Computed values

crystal & symmetry & case & functional & remark & static relative permittivity & expt. \\
\hline
LaCsSeTe & R3m & - & GGA-PBEsol & - & 13.0 & - \\
ordered Sc$_{0.2}$Al$_{0.8}$N & Imm2, no. 44 & - & GGA-PBEsol & - & 9.7 & Sc0.2Al0.8N (alloy, P63mc): static permittivity = 14.6 (film, along c, 295 K, capacitance at 500 kHz) \\
LiLuS$_{2}$ & R-3m, no. 166 & - & GGA-PBEsol & - & 17.5 & - \\
beta-UCdO$_{4}$ & - & +2.4% [001] uniaxial strain & r2SCAN meta-GGA & - & 15.4 & - \\
MgGaAlSe3Te & P1 & - & GGA-PBEsol & - & 9.5 & - \\
Fr$_{2}$NaLiS$_{2}$ & P-4m2, no. 115 & - & GGA-PBEsol & - & 12.1 & - \\
SrCaZr3O8 & Cm & - & GGA-PBEsol & - & 16.9 & - \\
Cd$_{3}$MgSSe$_{3}$ & P3m1, no. 156 & - & GGA-PBEsol & doubtful & 9.8 & - \\
Na$_{2}$UO$_{4}$ & Pbam, no. 55 & - & GGA-PBEsol & - & 10.8 & - \\
ordered Ga$_{0.2}$Al$_{0.8}$N & I-4, no. 82 & +2% [110] uniaxial strain & GGA-PBEsol & - & 8.9 & - \\
SrC$_{2}$ & P-1, no. 2 & P-1 configuration 2 prior to optimization & GGA-PBEsol & - & 9.3 & - \\
LiAgIn$_{2}$Se$_{4}$ & I-4, no. 82 & - & GGA-PBEsol & doubtful & 10.8 & - \\
α-UH2O4 & - & +1% equibiaxial strain in (100) & r2SCAN meta-GGA & - & 9.4 & - \\
alpha-cristobalite-like CO$_{2}$ & - & - & GGA-PBEsol & - & 7.1 & CO2 (Pa-3): static permittivity = 2.12 (polycrystal, 96% dense, time-domain reflectometry) \\
Cs3NbO4 & I-42m & - & GGA-PBEsol & - & 7.3 & - \\
Zn$_{3}$S$_{2}$Se & P6$_{3}$mc, no. 186 & at 8 gigapascals & GGA-PBEsol & - & 8.4 & - \\